DFT results

BaHfSe₃ (space group Pnma) was studied in HSE06 hybrid DFT, where its calculated least direct gap equals 1.60 eV.
Within r2SCAN meta-GGA, BaV₆O₁₁ (space group P6₃/mmc) is found to have a calculated band gap of 0.00 eV.
Within r2SCAN+U, CuCo₂F₉ (space group C2) is found to have a magnetic moment of 0.00 μB/atom.
Within DFT (PBE), YMg₂Ni (space group Cmcm) is found to have a density of 3.90 g/cm³, an energy above competing phases of 1 meV/atom, a cohesive energy of 3.23 eV/atom and a states at Fermi level of 0.64 per eV per atom.
Within HSE06 with spin-orbit coupling, Cs2PdBr5 (space group I4/mmm) is found to have a calculated band gap of 0.82 eV.
SrNi(CN)₂ (space group I4₁/amd) was studied in r2SCAN meta-GGA, where its density equals 3.46 g/cm³, its energy above competing phases equals 502 meV/atom and its cohesive energy equals 5.36 eV/atom.
Lu4O5S (space group C2/m) was studied in r2SCAN meta-GGA, where its calculated band gap equals 3.69 eV.
Within r2SCAN+rVV10, K2Zn3(SeO3)4 (space group C2/c) is found to have a magnetic moment of 0.00 μB/atom.
Within r2SCAN+rVV10, pyrite-type NiSe₂ (space group Pa-3) is found to have a volume of 17.9 Å³/atom. In experiments on it, the volume is 17.65 Å³/atom (diffraction).
MnSe₂ (space group Pnnm) was studied in r2SCAN meta-GGA, where its density equals 5.28 g/cm³, its energy above competing phases equals 74 meV/atom and its cohesive energy equals 3.36 eV/atom.
CsU₂Se₆ (space group Immm) was studied in DFT (PBE), where its density equals 6.76 g/cm³, its cohesive energy equals 4.31 eV/atom and its states at Fermi level equals 1.22 per eV per atom.
CsAgO2 (space group Cmcm) was studied in r2SCAN meta-GGA, where its bulk modulus equals 29 GPa.
Within r2SCAN+D4, La₄O₄Se₃ (space group C2/m) is found to have a formation energy of -3.16 eV/atom.
ordered W₀.₅Mo₀.₅Cl₃ (space group P-31c) was studied in r2SCAN+U+rVV10, where its density equals 4.24 g/cm³ and its energy above competing phases equals 0 meV/atom.
Li4Cu2S3 (space group Cmcm) was studied in r2SCAN+rVV10, where its density equals 2.89 g/cm³, its energy above competing phases equals 29 meV/atom and its cohesive energy equals 3.72 eV/atom.
Within HSE06 hybrid DFT, RbK₂Ag₃Sb₂ (space group R-3m) is found to have a calculated least direct gap of 1.82 eV and a density of 4.63 g/cm³.
Within r2SCAN meta-GGA, Ni₃Al₄Si₃ (space group Im-3m) is found to have a magnetic moment of 0.00 μB/atom.
Within DFT (PBE), ErNiSn (space group P-62m) (remark: 4f moments left out) is found to have a magnetic moment of 0.00 μB/atom.
K₂BaSiO₄ (space group I4/mcm) (compare: mixture) was studied in DFT (PBE), where its volume in PBE equals 17.21 Å³ per atom and its formation energy in PBE equals -2.379 eV per atom.
CoZn (space group P4/mmm) was studied in r2SCAN meta-GGA, where its volume equals 12.1 Å³/atom.
Sr₄BiNTe (space group I4mm) was studied in r2SCAN+rVV10, where its density equals 5.30 g/cm³, its energy above competing phases equals 31 meV/atom and its cohesive energy equals 3.86 eV/atom.
MnCrSBr₂ (space group Cm) was studied in r2SCAN+rVV10, where its largest atomic moment equals 4.35 μB, its magnetisation equals 0.00 T and its lead of parallel spins over the best other order equals -33.3 meV per magnetic atom.
Within BEEF-vdW, Fe₂CrO₃F₃ (space group P-1) is found to have a largest atomic moment of 3.75 μB, a magnetisation of 0.00 T and a lead of parallel spins over the best other order of -254 meV per magnetic atom.
NaLuS2 (space group R-3m) (gap: HSE06, wavelength: 450, thickness: 500) was studied in r2SCAN+rVV10 with independent particles and HSE06's gap, at 450 nm, where its refractive index at 450 nm, if that lies below the direct gap equals 2.41 and its birefringence at 450 nm, if that lies below the direct gap equals 0.163.
ClOF₃ (space group P2₁/m) was studied in diffusion Monte Carlo on cohesion (with LDA's fixed nodes, against r2SCAN+rVV10), where its correction by diffusion Monte Carlo to the cohesive energy equals -0.36 eV per atom.
Within r2SCAN meta-GGA, VMo2Re (space group Immm) is found to have a formation energy of -0.18 eV/atom.
Within DD-r2SCANH with spin-orbit coupling, K₂HgSnTe₄ (space group I-42m) is found to have a calculated band gap of 1.10 eV.
Ta₂NiRu (space group Fm-3m) was studied in r2SCAN meta-GGA, where its density equals 14.36 g/cm³, its cohesive energy equals 6.88 eV/atom and its states at Fermi level equals 1.00 per eV per atom.
Within r2SCAN meta-GGA, YCo₂ (space group P6/mmm) is found to have a formation energy of -0.11 eV/atom.
MnB4 (space group Pnnm) was studied in r2SCAN meta-GGA, where its largest atomic moment equals 0.73 μB, its magnetisation equals 0.00 T and its size of the spin polarisation at Fermi level equals 0.0 %.
Within DFT (PBE), CsZn₂F₅ (space group Cc) is found to have a density of 3.99 g/cm³, an energy above competing phases of 19 meV/atom and a cohesive energy of 3.50 eV/atom.
Within DFT (PBE), hexagonal FeGe (space group P6/mmm) is found to have a volume of 14.4 Å³/atom. In the lab, FeGe (P213) shows a volume of 12.89 Å³/atom (diffraction).